{"compound": "L10 PtFe", "method": "revTPSS", "formation energy [eV atom⁻¹]": -0.22, "lab value": "formation enthalpy = -45.9 kJ/mol (give or take 0.02)"}
{"compound": "scheelite WSrO4", "method": "B3LYP", "formation energy [eV atom⁻¹]": -2.92, "lab value": "formation enthalpy = -1639.7 kJ/mol (tetragonal, 298 K)"}
{"compound": "wurtz-stannite ZnCu2SiS4", "method": "PBE0", "formation energy [eV atom⁻¹]": -0.71}
{"compound": "CrCl2", "space_group": "Pnnm", "method": "LAK", "formation energy [eV atom⁻¹]": -1.58, "lab value": "formation enthalpy = -395.4 kJ/mol (orthorhombic, 298 K)"}
{"compound": "monoclinic WO2", "method": "revPBE", "formation energy [eV atom⁻¹]": -1.73, "lab value": "formation enthalpy = -589.5 kJ/mol (298.15 K)"}
{"compound": "K3B6O10Br", "space_group": "R3m", "method": "BLYP", "formation energy [eV atom⁻¹]": -2.46}
{"compound": "D023 Al3Hf", "method": "r2SCAN-L", "formation energy [eV atom⁻¹]": -0.41, "lab value": "formation enthalpy = -148 kJ/mol (powder, 300 K, high-temperature direct drop calorimetry)"}
{"compound": "Cu3Ba2O4Cl2", "space_group": "I4/mmm", "method": "HSEsol", "formation energy [eV atom⁻¹]": -1.72}
{"compound": "Sn3CdCs2Se8", "space_group": "P212121", "method": "vdW-DF-cx", "formation energy [eV atom⁻¹]": -0.64}
{"compound": "SnP2S6", "space_group": "R3", "method": "r2SCAN0", "formation energy [eV atom⁻¹]": -0.38}
{"compound": "tetrahedrite Cu12Sb4S13", "method": "r2SCAN, corrected for spin-orbit coupling", "formation energy [eV atom⁻¹]": -0.31, "lab value": "formation enthalpy = -929 kJ/mol (at 298 K, by electromotive force measurements)"}
{"compound": "sperrylite (PtAs2)", "method": "vdW-DF-cx", "formation energy [eV atom⁻¹]": -0.52, "lab value": "formation enthalpy = -176 kJ/mol (give or take 0.051, at 298 K, from decomposition pressures by torsion effusion)"}
{"compound": "V2Ba2Te2O11", "space_group": "P21/m", "method": "rev-vdW-DF2", "formation energy [eV atom⁻¹]": -2.31}
{"compound": "YbKSiS4", "space_group": "P21", "method": "DFT (PBEsol)", "formation energy [eV atom⁻¹]": -1.29}
{"compound": "BiTl2P2S7", "space_group": "C2/c", "method": "r2SCAN, corrected for spin-orbit coupling", "formation energy [eV atom⁻¹]": -0.41}
{"compound": "HgCr2Se4", "space_group": "Fd-3m", "method": "SCAN", "formation energy [eV atom⁻¹]": -0.67}
{"compound": "GaY", "space_group": "Cmcm", "method": "HSE06+D3", "formation energy [eV atom⁻¹]": -0.80, "lab value": "formation enthalpy = -140 kJ/mol, or -0.74 eV/atom (powder, high-temperature direct synthesis calorimetry)"}
{"compound": "CsTa3O6(SeO3)2", "space_group": "P-3m1", "method": "r2SCAN+rVV10", "formation energy [eV atom⁻¹]": -2.35}
{"compound": "NbKO3", "space_group": "Pm-3m", "method": "B3LYP", "formation energy [eV atom⁻¹]": -2.76, "lab value": "NbKO3 (orthorhombic perovskite, Amm2): formation enthalpy = -1336 kJ/mol (powder, 298 K, oxide melt solution calorimetry with thermochemical cycle)"}
{"compound": "rock-salt CaSe", "space_group": "Fm-3m", "system": "on the r2SCAN+rVV10 structure", "method": "RPA", "formation energy [eV atom⁻¹]": -2.29, "lab value": "formation enthalpy = -88 kcal/mol (298 K)"}
{"compound": "skutterudite CoAs3", "method": "vdW-DF3-opt2", "formation energy [eV atom⁻¹]": -0.30}
{"compound": "Th3Si2", "space_group": "P4/mbm", "method": "DFT (LDA)", "formation energy [eV atom⁻¹]": -0.66, "lab value": "formation enthalpy = -284.9 kJ/mol (tetragonal, 298 K)"}
{"compound": "columbite Nb2MgO6", "method": "hybrid DFT (HSE06)", "formation energy [eV atom⁻¹]": -2.83, "lab value": "formation enthalpy = -2576 kJ/mol (powder, DSC heat of reaction of MgO with Nb2O5)"}
{"compound": "thenardite-type Cd2SiO4", "method": "DFT (PBEsol)", "formation energy [eV atom⁻¹]": -1.88}